Within r2SCAN meta-GGA, NaCl-type BrNa (-0.5% biaxial strain in the (110) plane) is found to have a density of 3.297 g/cm³, a mean distance to the nearest neighbour of 2.951 Å, a shortest distance from Br to its first shell of neighbours of 2.951 Å, a longest distance from Br to its first shell of neighbours of 2.963 Å and a strain normal to the (110) plane of 0.321 %. When unstrained BrNa (cubic, Fm-3m) is measured, the density is 3.2 g/cm³ (298 K).
Within GGA-PBEsol, AgSn3 in P-6m2, no. 187 is found to have a density of 8.078 g/cm³, a mean distance to the nearest neighbour of 3.042 Å, a lattice constant a of 3.308 Å, a lattice constant c of 10.06 Å and a mean distance from the Sn site to its 12 nearest neighbours of 3.270 Å.
Within GGA-PBEsol, NiAs-type BiPt in P63/mmc, no. 194 is found to have a density of 14.83 g/cm³, a mean distance to the nearest neighbour of 2.806 Å, a lattice constant a of 4.364 Å, a lattice constant c of 5.487 Å and a mean distance from the Bi site to its 6 nearest neighbours of 2.869 Å. Experiment gives it a = 4.315, c = 5.49 Å (NiAs type, powder, 298 K, X-ray diffraction).
Sr3MgO4 in Pm-3m was studied in GGA-PBEsol, where its density equals 4.728 g/cm³, its mean distance to the nearest neighbour equals 2.489 Å, its lattice constant a equals 4.978 Å, its mean distance from Sr to its 6 nearest neighbours equals 2.489 Å and its mean distance from Mg to its 6 nearest neighbours equals 2.489 Å.
Within GGA-PBEsol, CdMgSe2 in P3m1, no. 156 is found to have a density of 4.497 g/cm³, a mean distance to the nearest neighbour of 2.592 Å, a lattice constant a of 4.265 Å, a lattice constant c of 6.905 Å and a mean distance from the Se site to its 4 nearest neighbours of 2.605 Å.
Within GGA-PBEsol, Li2SiN2 in I4/mmm is found to have a density of 1.705 g/cm³, a mean distance to the nearest neighbour of 1.785 Å, a lattice constant a of 3.667 Å, a lattice constant c of 10.14 Å and a mean distance from the Si site to its 2 nearest neighbours of 1.604 Å.
Within GGA-PBEsol, KS3Ta in Pm-3m, no. 221 is found to have a density of 4.718 g/cm³, a mean distance to the nearest neighbour of 2.604 Å, a lattice constant a of 4.810 Å and a mean distance from the S site to its 2 nearest neighbours of 2.405 Å.
Within GGA-PBEsol, GeSr2 in Pnma, no. 62 is found to have a density of 4.216 g/cm³, a mean distance to the nearest neighbour of 3.177 Å, a lattice constant a of 8.013 Å, a lattice constant b of 5.123 Å, a lattice constant c of 9.511 Å and a mean distance from the Ge site to its 9 nearest neighbours of 3.378 Å. When it is measured, a = 8.153, b = 5.166, c = 9.593 Å (diffraction, on the paper's own axes).
Within GGA-PBEsol, AsIn2P in R-3m, no. 166 is found to have a density of 6.488 g/cm³, a mean distance to the nearest neighbour of 2.758 Å, a lattice constant a of 3.914 Å, a lattice constant c of 19.42 Å and a mean distance from the In site to its 6 nearest neighbours of 2.780 Å.
Within GGA-PBEsol, B4LaRu6Y in P6/mmm, no. 191 is found to have a density of 9.276 g/cm³, a mean distance to the nearest neighbour of 2.313 Å, a lattice constant a of 5.500 Å, a lattice constant c of 5.996 Å, a mean distance from Y to its 20 nearest neighbours of 3.126 Å and a mean distance from La to its 20 nearest neighbours of 3.137 Å.
NbRu2Al in P4/mmm was studied in GGA-PBEsol, where its density equals 9.326 g/cm³, its mean distance to the nearest neighbour equals 2.651 Å, its lattice constant a equals 4.286 Å, its lattice constant c equals 3.122 Å and its mean distance from the Nb site to its 8 nearest neighbours equals 2.651 Å.
GaInP2 in P3m1, no. 156 was studied in GGA-PBEsol, where its density equals 4.510 g/cm³, its mean distance to the nearest neighbour equals 2.406 Å, its lattice constant a equals 3.986 Å, its lattice constant c equals 6.595 Å and its mean distance from the Ga site to its 4 nearest neighbours equals 2.401 Å.
BeLiSb in P4/nmm, no. 129 was studied in GGA-PBEsol, where its density equals 4.335 g/cm³, its mean distance to the nearest neighbour equals 2.632 Å, its lattice constant a equals 4.025 Å, its lattice constant c equals 6.514 Å and its mean distance from the Sb site to its 4 nearest neighbours equals 2.528 Å.
AlCNTi in R3m, no. 160 was studied in r2SCAN meta-GGA, where its density equals 4.439 g/cm³, its mean distance to the nearest neighbour equals 2.067 Å, its lattice constant a equals 2.998 Å, its lattice constant c equals 14.54 Å and its mean distance from the Ti site to its 6 nearest neighbours equals 2.128 Å.
B2 TiRu in Pm-3m (+0.5% biaxial strain in the (001) plane) was studied in GGA-PBEsol, where its density equals 8.691 g/cm³, its mean distance to the nearest neighbour equals 2.644 Å, its shortest distance from Ti to its first shell of neighbours equals 2.644 Å, its longest distance from Ti to its first shell of neighbours equals 2.644 Å and its strain normal to the (001) plane equals -0.302 %.
Within GGA-PBEsol, rock-salt BaTe in Fm-3m, no. 225 (-2% biaxial strain in the (001) plane) is found to have a density of 5.439 g/cm³, a mean distance to the nearest neighbour of 3.404 Å, a shortest distance from Ba to its first shell of neighbours of 3.404 Å, a longest distance from Ba to its first shell of neighbours of 3.489 Å and a strain normal to the (001) plane of 0.436 %. When unstrained BaTe (Fm-3m) is measured, the density is 5.13 g/cm³ (298 K).
Within GGA-PBEsol, Pd in Fm-3m (-3% biaxial strain in the (001) plane) is found to have a density of 12.33 g/cm³, a mean distance to the nearest neighbour of 2.659 Å, a shortest distance from Pd to its first shell of neighbours of 2.659 Å, a longest distance from Pd to its first shell of neighbours of 2.764 Å and a strain normal to the (001) plane of 4.572 %. In the lab, unstrained Pd (Fm-3m) shows a density of 12 g/cm³ (at STP).
KLiS in P4/nmm, no. 129 was studied in GGA-PBEsol, where its density equals 2.057 g/cm³, its mean distance to the nearest neighbour equals 2.727 Å, its lattice constant a equals 4.271 Å, its lattice constant c equals 6.912 Å and its mean distance from the S site to its 4 nearest neighbours equals 2.502 Å. Measurements on KLiS (P4/nmm) find a = 4.318, c = 6.962 Å (anti-PbFCl).
GaSb (+1% biaxial strain in the (001) plane) was studied in GGA-PBEsol, where its density equals 5.519 g/cm³, its mean distance to the nearest neighbour equals 2.655 Å, its shortest distance from Ga to its first shell of neighbours equals 2.655 Å, its longest distance from Ga to its first shell of neighbours equals 2.655 Å and its strain normal to the (001) plane equals -0.902 %. In experiments on unstrained GaSb (zincblende, F-43m), the density is 5.613 g/cm³.
Within GGA-PBEsol, AsCHfZr in P3m1, no. 156 is found to have a density of 9.378 g/cm³, a mean distance to the nearest neighbour of 2.422 Å, a lattice constant a of 3.397 Å, a lattice constant c of 6.321 Å and a mean distance from the As site to its 6 nearest neighbours of 2.744 Å.
CsCl-type AuMg (-1.6% uniaxial strain along [001]) was studied in GGA-PBEsol, where its density equals 10.61 g/cm³, its mean distance to the nearest neighbour equals 2.823 Å, its shortest distance from Mg to its first shell of neighbours equals 2.823 Å, its longest distance from Mg to its first shell of neighbours equals 2.823 Å and its mean transverse strain equals 0.827 %.
Within GGA-PBEsol, half-Heusler VCoSn in F-43m is found to have a density of 8.068 g/cm³, a mean distance to the nearest neighbour of 2.481 Å, a lattice constant a of 5.731 Å and a mean distance from the V site to its 4 nearest neighbours of 2.481 Å.
CSi5 in I-4m2, no. 119 was studied in GGA-PBEsol, where its density equals 2.579 g/cm³, its mean distance to the nearest neighbour equals 2.160 Å, its lattice constant a equals 3.569 Å, its lattice constant c equals 15.41 Å and its mean distance from the C site to its 4 nearest neighbours equals 2.035 Å.
Within GGA-PBEsol, B2 RuZr (-1.5% biaxial strain in the (001) plane) is found to have a density of 9.634 g/cm³, a mean distance to the nearest neighbour of 2.782 Å, a shortest distance from Zr to its first shell of neighbours of 2.782 Å, a longest distance from Zr to its first shell of neighbours of 2.782 Å and a strain normal to the (001) plane of 1.205 %.
CdTe (+2.4% uniaxial strain along [110]) was studied in GGA-PBEsol, where its density equals 5.785 g/cm³, its mean distance to the nearest neighbour equals 2.813 Å, its shortest distance from Cd to its first shell of neighbours equals 2.813 Å, its longest distance from Cd to its first shell of neighbours equals 2.824 Å and its mean transverse strain equals -0.832 %. Experimentally, unstrained CdTe (F-43m) has a density of 5.86 g/cm³ (300 K).
Al5RhTa2 in P4/mmm, no. 123 was studied in GGA-PBEsol, where its density equals 8.037 g/cm³, its mean distance to the nearest neighbour equals 2.717 Å, its lattice constant a equals 3.843 Å, its lattice constant c equals 8.391 Å and its mean distance from the Ta site to its 12 nearest neighbours equals 2.802 Å.
BN in F-43m (-1% uniaxial strain along [110]) was studied in GGA-PBEsol, where its density equals 3.539 g/cm³, its mean distance to the nearest neighbour equals 1.554 Å, its shortest distance from N to its first shell of neighbours equals 1.554 Å, its longest distance from N to its first shell of neighbours equals 1.562 Å and its mean transverse strain equals 0.110 %. As measured, unstrained BN (cubic, zincblende, F-43m) has a density of 3.48 g/cm³ (theoretical density).
Within GGA-PBEsol, antifluorite Li2O is found to have a density of 2.063 g/cm³, a mean distance to the nearest neighbour of 1.984 Å, a lattice constant a of 4.582 Å and a mean distance from the Li site to its 4 nearest neighbours of 1.984 Å. Experimentally, Li2O (Fm-3m) has a density of 2.013 g/cm³ (given as specific gravity) and a = 4.613 Å (fluorite).
Within GGA-PBEsol, OZn is found to have a density of 5.697 g/cm³, a mean distance to the nearest neighbour of 1.973 Å, a lattice constant a of 3.238 Å, a lattice constant c of 5.226 Å and a shortest distance from Zn to another atom of 1.973 Å. Experiment gives it a density of 5.6 g/cm³ (zincite, synthetic) and a = 3.25, c = 5.207 Å (wurtzite, synchrotron powder XRD).
wurtzite ZnS in P63mc was studied in GGA-PBEsol, where its density equals 4.220 g/cm³, its mean distance to the nearest neighbour equals 2.317 Å, its lattice constant a equals 3.779 Å, its lattice constant c equals 6.202 Å and its shortest distance from Zn to another atom equals 2.317 Å. Experimentally, it has a density of 4.09 g/cm³ (wurtzite 2H, X-ray density) and a = 3.82, c = 6.26 Å (wurtzite 2H, synthetic).
Within GGA-PBEsol, scheelite O4SrW in I41/a, no. 88 is found to have a density of 6.407 g/cm³, a mean distance to the nearest neighbour of 1.925 Å, a lattice constant a of 5.419 Å and a mean distance from Sr to its 8 nearest neighbours of 2.577 Å. Measurements on O4SrW (I41/a) find a density of 6.35 g/cm³ (scheelite, calculated from X-ray cell) and a = 5.41, c = 11.92 Å (H0_4 type).
cubic BHf was studied in GGA-PBEsol, where its density equals 11.46 g/cm³, its mean distance to the nearest neighbour equals 2.394 Å, its lattice constant a equals 4.787 Å and its mean distance from the B site to its 6 nearest neighbours equals 2.394 Å. As measured, it has a density of 12.8 g/cm³ (cubic) and a = 4.62 Å (NaCl type (B1), phase has wide homogeneity range, X-ray diffraction).